Task: estimate the DFT (LDA) result for post-perovskite MgGeO3 [Cmcm].
Answer: calculated E_g (direct) 2.901 eV
Experimentally, MgGeO3 (Pbca) has an optical gap of 5.68 eV (polycrystal, 295 K, diffuse reflectance).